First-principles data

formula, symmetry, case, theory, remark, WF [eV], measured
iron phosphorus trisulfide, C2/m, "sheet, 1 layer thick", LDA, -, 5.35, "FePS3 (monoclinic layered, C2/m): work function = 5.35 eV ((001) face, ARPES secondary electron cutoff)"
CuNi3, I4/mmm, "(100) surface plane, 3.5 Å slab", PBE, -, 4.89, -
B31 nickel monosilicide, -, "(001) surface plane, 5.5 Å slab", PBE, -, 4.26, NiSi (Pnma): work function = 4.82 eV
D023 ZrAl3, I4/mmm, "(100) surface, 4.0 Å film", PBEsol, -, 3.99, "ZrAl3 (phase not stated): work function = 3.31 eV (1400 K, approximate)"
cobalt disilicide, -, "(111) film, approx. thickness 12 Å, Cu instead of the outermost Si", PW91, -, 4.06, -
ordered In0.5Ga0.5N, R-3m, "(11-20) surface plane, 4.7 Å slab", r2SCAN, -, 4.84, -
B27 titanium monosilicide, -, "(100) surface plane, 6.5 Å slab", PBEsol, -, 3.01, -
C49-titanium disilicide, -, "(001) surface plane, 7.2 Å slab", PBE, -, 4.43, TiSi2 (Fddd): work function = 4 eV (approximate mid-value of reported values)
Sr3CrN3, P63/m, "(0001) surface, 13.0 Å film", r2SCAN, doubtful: a reported test of magnetic order or of stability may not show what is said of it, 2.45, -
vanadium disilicide, -, "(0001) film, approx. thickness 8 Å, Cr instead of the outermost V", PBEsol, -, 4.52, -
Nb, -, "(110) film, about 9 Å thick, with Au for the outermost Nb", WC, -, 4.72, -
N3Ti2Zr, I4/mmm, "(110) surface plane, 8.8 Å slab", PBE, -, 2.48, -
Hf2Nb2S10Zr, -, "Sb substitutional on S (site 6 of 10) in a sheet, with 10% antimony", r²SCAN+SOC, doubtful, 5.46, -
PtCu, P4mm, "(110) surface, 5.8 Å film", PBE, -, 5.28, -
CoI4Ni, C2/m, "sheet, 1 layer thick", rev-vdW-DF2, -, 5.01, -
In3Lu, Pm-3m, "(111) surface plane, 5.2 Å slab", LDA, -, 3.89, -
Cu, Fm-3m, "(110) surface, 5.0 Å film", WC, -, 4.54, "work function = 4.45 eV (fcc, (110) face)"
HgPd, -, "(110) film, approx. thickness 11 Å, Fe instead of the outermost Hg", LDA, -, 4.88, -
ordered Cs0.5Rb0.5, -, "(010) film, film thickness ~13 Å, plane indexed on the ordered lattice", r2SCAN, -, 2.16, -
ordered Zr0.5Ti0.5Si, -, "(100) film, ~8 Å thick, indexed on the ordered crystal's axes, outermost Ti replaced by Ta", r2SCAN, -, 3.86, -
AgGeSc, -, "(10-10) film, ~8 Å thick, indexed on the ordered crystal's axes, outermost Ag replaced by Au", PBEsol, -, 4.08, -
STa3Te5, -, sheet, LDA, doubtful, 4.77, -
tungsten, -, "(110) surface plane, 6.7 Å slab", PBE, -, 4.91, "work function = 5.25 eV (bcc, single crystal, (110) face, field emission retarding potential)"
Al9Nb2Ti, C2/m, "(100) surface plane, 20.4 Å slab", r²SCAN+rVV10, -, 4.38, -